DFT results

At the PET-OMat-S (machine-learned potential) level, Zr substituting for Y in LaYAl2O6 (R32) (1 in 4) shows a substitution energy E_sub of 2.41 eV.
At the DFT-LDA level, a neutral vacant In site in ordered In₀.₅Al₀.₅Sb (P4̄m2) (32-atom simulation cell, with respect to the elemental phases) (remark: doubtful) shows a ΔE_f of 2.49 eV.
According to SevenNet-0 (machine-learned potential), the (010) surface plane of MoNb (Cmmm) (11.5 Å slab) has a specific surface energy of 2.37 J m-2.
At the HSE06@PBE level, the (11-20) surface of BaZrS3 (P3m1) (8.9 Å film) shows a calculated E_gap of 2.69 eV. Experimentally, bulk BaZrS3 (Pnma) has a band gap of 1.92 eV (single crystal, 295 K, band-to-band photoluminescence).
According to rigid-ion Morse (force field), the (112̄0) surface plane of 2H-CuO₂Sc (P6₃/mmc) (4.9 Å slab) has a specific surface energy of 1.21 J m-2.
According to DFT (PBEsol), a sheet of CrIBr2 has an ionization potential (IP) of 5.89 eV.
According to DFT-LDA, MnP-type nickel germanide has an average volume per atom of 12.7 Å^3/atom. Experimentally, it has a volume of 13.40 Å³/atom (diffraction).
According to r2SCAN+D3(BJ), BiInS₃ (Cm) has an average volume per atom of 24.4 Å^3/atom.